Simulation summary

## hcp Cd (P6$_{3}$/mmc), uniaxially strained by -0.75% along [11$\bar{2}$0]
r2SCAN meta-GGA results
volume: 22.0 Å³ per atom
experiment: unstrained Cd (P63/mmc): volume 21.59 Å³/atom (diffraction)

## CsRbCa2As2 (P4mm)
DFT-LDA results
volume: 33.3 Å³ per atom

## Ba$_{2}$HfS$_{2}$Se$_{2}$ (I4/mmm), +2.4% (001) biaxial strain
DFT (PBEsol) results
volume: 28.8 Å³ per atom

## In7P2As2Sb3 (R3m), -1.2% uniaxial strain along [0001]
DFT (PBEsol) results
volume: 29.9 Å³ per atom

## TaNbCuNi (P4mm)
DFT (PBEsol) results
volume: 14.4 Å³ per atom

## Sr$_{3}$VPO$_{8}$ (R3m)
r2SCAN meta-GGA results
volume: 13.4 Å³ per atom

## Ti$_{2}$MoS$_{4}$Se$_{2}$ (P$\bar{6}$m2)
HSE06+D3(BJ) results
volume: 18.8 Å³ per atom

## YScIn$_{2}$N$_{4}$ (P4mm)
LC-ωPBE results
volume: 12.5 Å³ per atom

## Mg$_{2}$NBr (R$\bar{3}$m)
r2SCAN meta-GGA results
volume: 15.2 Å³ per atom

## TaNbPt$_{2}$ (C2/m)
DFT (PBEsol) results
volume: 15.9 Å³ per atom

## Sr$_{2}$WAlO$_{6}$ (Fm$\bar{3}$m)
r2SCAN meta-GGA results
volume: 11.6 Å³ per atom

## MgHf$_{4}$InC$_{2}$ (P$\bar{6}$m2)
SevenNet-0 (machine-learned potential) results
volume: 18.3 Å³ per atom

## SrAg2S2 (I4/mmm)
r2SCAN meta-GGA results
volume: 21.5 Å³ per atom

## Pb$_{2}$O$_{3}$ (P2$_{1}$/c)
r²SCAN+rVV10 results
volume: 15.3 Å³ per atom
experiment: volume 15.28 Å³/atom (diffraction)

## MgNiO$_{2}$ (P4/mmm)
DFT-LDA results
remark: doubtful
volume: 8.6 Å³ per atom

## SrAg5 (F-43m), at 2 GPa
HISS results
volume: 20.9 Å³ per atom
experiment: SrAg5 (P6/mmm) at ambient pressure: volume 21.47 Å³/atom (diffraction)

## LiNbPtZn (F$\bar{4}$3m)
rSCAN results
volume: 14.5 Å³ per atom

## BaAgAuTe$_{2}$ (Cmme)
HSE06 hybrid DFT results
volume: 30.6 Å³ per atom

## wurtzite GaAs, -0.5% (11$\bar{2}$0) biaxial strain
r2SCAN meta-GGA results
volume: 22.6 Å³ per atom
experiment: unstrained GaAs (F-43m): volume 22.59 Å³/atom (diffraction)

## CdHgZn$_{3}$S$_{5}$ (R3m)
r2SCAN meta-GGA results
volume: 21.9 Å³ per atom

## Mg$_{6}$SiSn (Amm2)
HISS results
volume: 21.4 Å³ per atom

## Ta$_{2}$Nb$_{3}$W (Cm)
PET-MAD-S 1.6 (machine-learned potential) results
volume: 17.8 Å³ per atom

## zinc blende CdS, uniaxially strained by -0.5% along [001]
rVV10 results
volume: 26.2 Å³ per atom
experiment: unstrained CdS (F-43m): volume 24.81 Å³/atom (diffraction)

## LaPtP (P-6m2)
mBEEF results
volume: 20.8 Å³ per atom